| crystal | space group | system | functional | remark | result | experimental value |
|---|---|---|---|---|---|---|
| Zn9AlGa2 | P-1 | - | DFT (PBEsol) | - | average volume per atom 14.9 Å³/atom | - |
| AuPdTi2 | Fm-3m | - | WC | - | formation energy from the elements -0.40 eV atom⁻¹ | - |
| H2Na2S | C2/c | - | DFT (PBEsol) | - | bulk elastic modulus 29 GPa | - |
| I5KLi3Tl | Cm | - | TASK | - | direction-averaged hole mass mh (harmonic mean) 2.173 m0 | - |
| CsI3Pd | C2/m | - | hybrid DFT (HSE06) | - | average I-site bond length (first coordination sphere) 2.610 Å | - |
| AuGaSrZn2 | Imm2 | - | hybrid DFT (HSE06) | - | computed energy band gap 0.00 eV | - |
| Cs2I4Se | I4/mmm | +2.4% (001) biaxial strain, out-of-plane dimension fixed | DFT (r2SCAN) | without LO-TO splitting | highest optical phonon frequency at Γ 136 cm^-1 | - |
| O2PbSr | Pmmn | keeping the SrSnO2 lattice | DFT (r2SCAN) | - | avg. NN distance rNN 2.185 Å; average Pb-site bond length (2 nearest neighbors) 2.078 Å | - |
| Ba3SrSi8 | R32 | - | PET-OMAD-S (machine-learned potential) | - | shear modulus (VRH average) 32.77 GPa; polycrystalline Young's modulus (Hill) 81.56 GPa; ω_max(Γ) of the simulation cell 379.2 cm^-1; E_mix (ref. BaSi2 and SrSi2, both P4332) -0.281 meV/atom; Poisson's ratio (Voigt–Reuss–Hill average) 0.244; speed of sound (longitudinal, polycrystalline) 4.845 km s⁻¹ | - |
| Au4Ag2ZnCd | I4/mmm | - | DFT (r2SCAN) | - | density of electronic states g(E) within roughly 0.4 eV on either side of the Fermi level 0.272 states/eV per atom; ω_max(Γ) of the simulation cell 157.4 cm^-1 | - |
| HgI2O2SnSr | Cm | - | DFT (r2SCAN) | - | direction-averaged hole mass mh (harmonic mean) 0.913 m0 | - |
| ZrHfC2 | R3m | - | CHGNet 0.3.0 (machine-learned potential) | without LO-TO splitting | highest optical phonon frequency at Γ 542 cm^-1 | - |
| CGe2 | I-4m2 | - | DFT (PBEsol) | - | lowest zone-center optical phonon frequency (negative if imaginary) 86.62 cm^-1 | - |
| Ti3Zr | P-6m2 | - | HISS+SOC | - | average volume per atom 18.7 Å³/atom | - |
| Ba3O2P2Se6 | P-3m1 | - | DFT-LDA | - | average volume per atom 26.1 Å³/atom | - |
| CaCdCu4O6 | Pmm2 | +3% (100) biaxial strain, out-of-plane dimension fixed | DFT (r2SCAN) | without LO-TO splitting | highest optical phonon frequency at Γ 594 cm^-1 | - |
| Cd2MgOS3Zn | Pm | - | TPSS | doubtful: it includes the strain energy of another functional's geometry | E_mix (ref. MgCd2ZnO4 and MgCd2ZnS4, both Pm) 38.27 meV/atom | - |
| Ir7Ti | Fm-3m | ε_biax = +1% in the (001) plane | r2SCAN+SOC | - | average volume per atom 14.4 Å³/atom | - |
| AuIn2Ni3 | P6/mmm | - | DFT (r2SCAN) | - | phonon-limited in-plane resistivity ρab at 300 K 15.73 μΩ·cm; phonon-induced electrical resistivity in the c direction at 300 K 9.923 μΩ·cm; total EPC strength λ 0.319; electron MFP at 300 K 8.528 nm | - |
| C40 CrSi2 | P6222 | -3.6% uniaxial strain along [0001] | PET-OMAD-S+D3(BJ) (machine-learned potential) | - | average volume per atom 11.0 Å³/atom | unstrained CrSi2 (P6422): volume 12.02 Å³/atom (diffraction) |
| AuBiPt6 | Fm-3m | - | HISS | - | density of electronic states g(E) within roughly 0.2 eV on either side of the Fermi level 0.536 states/eV per atom | - |
| Ca2MgSr | Cmmm | - | hybrid DFT (HSE06) | - | average volume per atom 41.1 Å³/atom | - |
| GaInSe2 | P3m1 | - | DFT-LDA | - | average volume per atom 25.9 Å³/atom | - |
| BeKLiTe2 | P3m1 | - | DFT (r2SCAN) | - | mass density 3.788 g/cm³; avg. NN distance rNN 2.715 Å; cell length a 4.381 Å; c-axis lattice parameter 8.181 Å; average Be-site bond length (4 nearest neighbors) 2.628 Å | - |